Computed values

Task: estimate the mBJ result for BaSiAs2O8 (space group C2/m) (remark: doubtful).
Answer: hole mass (harmonic mean over directions) 2.801 m_e

Task: estimate the DFT-LDA result for MnFePtNi (space group Pmmm) (pressure: 4.5 GPa).
Answer: net magnetic moment 0.00 μB per atom

Task: estimate the PET-MAD-S 1.6+D3(BJ) (machine-learned potential) result for C6H14N4O6 (space group P2_1/c) (biaxial ε∥ = +3%, (100) plane).
Answer: volume 8.7 Å³ per atom
When unstrained C6H14N4O6 (P21/c) is measured, the volume is 9.32 Å³/atom (200 K, diffraction).

Q: What does PBEsol+D3 give for MgCd2Te3 (space group Imm2)?
A: The calculated band gap is 1.18 eV.

Task: estimate the HSE06 hybrid DFT result for ordered Sn0.125Ge0.625Si0.25 (space group Pmm2).
Answer: calculated band gap 0.59 eV

Task: estimate the r2SCAN meta-GGA result for Ti2Mn2Ir2GaAl (space group P-4m2) (remark: doubtful).
Answer: longitudinal speed of sound in a polycrystal 4.595 km/s, transverse speed of sound in a polycrystal 2.196 km/s and elastic Debye temperature 302.2 K

Q: What does DFT (PBEsol) give for Li3CoC4 (space group Immm)?
A: The lowest optical phonon at the zone centre (negative if imaginary) is 169.9 cm⁻¹.

Q: What does PET-OMat-S (machine-learned potential) give for Cr4AgZnSe8 (space group F-43m)?
A: The longitudinal speed of sound in a polycrystal is 4.287 km/s, the transverse speed of sound in a polycrystal is 2.129 km/s and the elastic Debye temperature is 255.7 K.

Task: estimate the DFT (PBEsol) result for PbCd3Se2S2 (space group P1) (ordered, space group Cm, 64% unlike pairs).
Answer: volume 27.0 Å³ per atom

Task: estimate the r2SCAN meta-GGA result for BaPdPt2O6 (space group Cmmm).
Answer: density of states within about 0.2 eV of the Fermi level 0.206 states/eV per atom, shear modulus (Hill average) 53.01 GPa, Young's modulus (Hill average) 145.0 GPa, Poisson's ratio (Hill average) 0.368, longitudinal speed of sound in a polycrystal 5.206 km/s and transverse speed of sound in a polycrystal 2.381 km/s

Task: estimate the BEEF-vdW result for α-TiAu (biaxial ε∥ = +2%, (001) plane).
Answer: density of states within about 0.2 eV of the Fermi level 0.569 states/eV per atom, mean Fermi velocity 3.693 10⁵ m/s, energy relative to the unstrained cell 6.016 meV/atom and mean in-plane stress, positive in tension 2.937 GPa

Q: What does HSEsol give for TaGeW2Si2 (space group Amm2) (pressure: 20 GPa)?
A: The volume is 13.6 Å³ per atom.

Task: estimate the HSE12 result for MgAgP (space group P4/nmm).
Answer: bulk modulus 85 GPa

Q: What does HSE06+D3 give for C3H2F6O4S2 (space group P2_1) (pressure: 4 GPa) (remark: doubtful)?
A: The hole mass (harmonic mean over directions) is 6.707 m_e.

Q: What does r2SCAN meta-GGA give for Cs4SnO4 (space group C2/m)?
A: The calculated smallest direct gap is 1.831 eV.

Task: estimate the PET-OMat-S (machine-learned potential) result for Co4CdIn3 (space group P4/mmm) (constrained to the Co4ZnIn3 lattice).
Answer: shear modulus (Hill average) 63.70 GPa, Young's modulus (Hill average) 169.3 GPa, elastic constant C11 206.3 GPa, elastic constant C12 147.2 GPa, elastic constant C13 141.2 GPa and elastic constant C33 216.8 GPa

Q: What does r2SCAN meta-GGA give for InGa3BAs5 (space group R3m) (pressure: 6 GPa)?
A: The density of states within about 0.2 eV of the Fermi level is 0.025 states/eV per atom.

Task: estimate the HSE06 hybrid DFT result for AuGaSnSe4 (space group I-4).
Answer: mean electron effective mass 0.15 electron masses

Q: What does PET-OMat-S (machine-learned potential) give for Ca5B3O9F (space group Cm)?
A: The volume is 13.0 Å³ per atom.
As measured, Ca5B3O9F (Cm) has a volume of 12.59 Å³/atom (diffraction).

Q: What does M05 give for Mg6Te5Se (space group C2/m) (strained +2.4% in shear between [001] and [010])?
A: The calculated smallest direct gap is 2.052 eV.

Q: What does LMBJ give for NaBa2Sr2B3N6 (space group Fmmm) (constrained to the NaSr2Pb2B3N6 lattice)?
A: The mean electron effective mass is 0.81 electron masses.

Q: What does MACE-MPA-0 (machine-learned potential) give for TiRuNi3Ga3 (space group Amm2)?
A: The shear modulus (Hill average) is 44.24 GPa, the Young's modulus (Hill average) is 121.9 GPa, the Poisson's ratio (Hill average) is 0.378, the longitudinal speed of sound in a polycrystal is 5.146 km/s, the transverse speed of sound in a polycrystal is 2.282 km/s and the elastic Debye temperature is 325.6 K.

Q: What does MACE-MPA-0 (machine-learned potential) give for hexagonal uranous-uranic oxide (initial space group Amm2)?
A: The formation energy is -3.39 eV per atom.
When U3O8 (Amm2) is measured, the formation enthalpy is -854.4 kcal/mol (298 K, combustion calorimetry).

Q: What does rVV10 give for tetradymite-type Bi2Te2Se (uniaxial strain ε = -0.75% along [1-100])?
A: The volume is 33.9 Å³ per atom.